First-principles data

crystal & space group & case & functional & remark & result & expt. \\
\hline
Ta$_2$TiHfGe$_2$ & #99 & - & HSE06 hybrid DFT & - & volume 17.6 Å³/atom & - \\
SnBr2I2 & C2/c & at 1.5 GPa & MGGAC & - & theoretical smallest direct gap 2.931 eV & - \\
Ag3CuPd2Sn2 & Amm2 & - & DFT (PBEsol) & - & formation energy -0.18 eV/atom & - \\
AuPtSr$_4$ & #123 & - & PET-OMat-S (machine-learned potential) & - & formation energy -0.60 eV/atom & - \\
Si4C3Ge & I-42m & - & r2SCAN0 & - & theoretical smallest direct gap 1.621 eV & - \\
CdRb$_2$Cl$_2$Br$_2$ & #139 & - & r2SCAN+D3(BJ)-ATM & - & volume 32.8 Å³/atom & - \\
Ga$_3$Al$_3$InP$_4$Sb$_3$ & #8 & (001) in-plane biaxial strain of +1.5% & DFT-LDA & - & theoretical band gap 0.29 eV & - \\
Al$_2$PAs & #115 & -2.4% strain applied along the [001] axis & optPBE-vdW & - & theoretical band gap 1.39 eV & - \\
BiLiOSe & #129 & (001) in-plane biaxial strain of -0.75% & MS1 & - & theoretical band gap 1.56 eV & - \\
Ag4Ge2S4TeSe & Cm & - & PET-OMat-S (machine-learned potential) & - & bulk modulus 47 GPa & - \\
Mg4SSeTe2 & Cm & - & HSE06 hybrid DFT & - & density 3.336 g/cm³; mean distance to the nearest neighbour 2.574 Å; lattice constant a 14.44 Å; lattice constant b 4.327 Å; lattice constant c 7.498 Å; β of the conventional cell 100.0 ° & - \\
AlNaAsH & #186 & in the NaAlPH lattice & HSE06 hybrid DFT & without LO-TO splitting & highest zone-center phonon 1697 cm-1 & - \\
AlPtIrMn & #216 & - & DFT (PBEsol) & - & formation energy -0.55 eV/atom & - \\
SnGe$_4$ & #74 & - & vdW-DF-cx & doubtful: it includes the strain energy of another functional's geometry & formation energy 0.04 eV/atom & - \\
Cr3Si-type PtMo$_3$ & - & - & DFT-LDA & - & volume 15.0 Å³/atom & volume = 15.50 Å³/atom (diffraction) \\
L12 Pt3In & Pm-3m & +1.5% uniaxial strain along [111] & r2SCAN meta-GGA & - & lowest optical phonon at the zone centre (negative if imaginary) 93.91 cm⁻¹ & - \\
B20 AlPt & #198 & +1.2% strain applied along the [111] axis & MEAM (force field) & - & energy relative to the unstrained cell 0.974 meV/atom; uniaxial stress, positive in tension 1.736 GPa & - \\
fluorite ceric oxide & - & +0.75% strain applied along the [001] axis & revTPSS & - & volume 13.5 Å³/atom & unstrained CeO2 (Fm-3m): volume = 13.19 Å³/atom (295 K, diffraction) \\
MoCs$_2$F$_5$ & #123 & - & PET-OMat-S (machine-learned potential) & not the ground state & lowest optical phonon at the zone centre (negative if imaginary) 36.03 cm⁻¹ & - \\
Bi$_2$BaO$_4$ & #12 & at p = 4.5 GPa & MACE-MPA-0+D3(BJ) (machine-learned potential) & without LO-TO splitting & highest zone-center phonon 645 cm-1 & - \\
Cs$_5$H$_3$F$_2$ & #12 & (001) in-plane biaxial strain of -1.2% & DFT-LDA & - & volume 25.7 Å³/atom & - \\
AgTiZr & #107 & -1% strain applied along the [100] axis & HSE06 hybrid DFT & - & lowest optical phonon at the zone centre (negative if imaginary) 122.5 cm⁻¹ & - \\
MgRbAs$_3$O$_6$ & #146 & - & DFT (PBEsol) & - & electron effective mass 0.95 m_e & - \\
In$_2$TeS & #31 & -1.2% strain applied along the [001] axis & PET-OMAD-S (machine-learned potential) & - & energy relative to the unstrained cell 1.068 meV/atom; uniaxial stress, positive in tension -1.002 GPa & - \\